Calculated properties

formula & space group & system & theory & remark & atomic volume [Å³/atom] & experimental value \\
\hline
Ga2AlP3 & C222 & - & DFT (PBE) & - & 20.9 & - \\
Cd3SeTe2 & C222, no. 21 & biaxially strained by -3% in the (100) plane & bond-order (force field) & doubtful: it relaxed to a cell whose proportions differ from the given one's by over 8% & 27.7 & - \\
Sc2O3 & R-3c & - & CHGNet 0.3.0 (machine-learned potential) & - & 11.9 & Sc2O3 (Ia-3): volume 11.80 Å³/atom (diffraction) \\
sodium tantalum niobium oxide (Na2TaNbO6) & Pmm2, no. 25 & external pressure of 9 GPa & SevenNet-0 (machine-learned potential) & - & 12.2 & - \\
CdHgPCl & Pmm2 & -2.4% biaxial strain in the (010) plane & MACE-MPA-0 (machine-learned potential) & - & 28.3 & - \\
tantalum niobium tungsten carbide (Ta2NbW2C5) & R-3m, no. 166 & external pressure of 7.5 GPa & CHGNet 0.3.0 (machine-learned potential) & - & 10.7 & - \\
AlB7P8 & P-6m2, no. 187 & external pressure of 4 GPa & GFN1-xTB (tight binding) & - & 15.1 & - \\
VTaSe4 & Cmmm & - & PET-OMat-S (machine-learned potential) & - & 22.7 & - \\
V6SbN2 & P312, no. 149 & - & DFT-LDA & - & 12.7 & - \\
intermetallic Mn3Fe2Ni & Pmm2, no. 25 & - & DFT (PBEsol) & doubtful & 10.4 & - \\
K2NiF4-type Ca2SiO4 & - & - & DFT (PBE) & - & 10.9 & Ca2SiO4 (P21/c): volume 12.24 Å³/atom (diffraction) \\
CoCu & P-6m2 & - & DFT (PBE) & - & 11.5 & - \\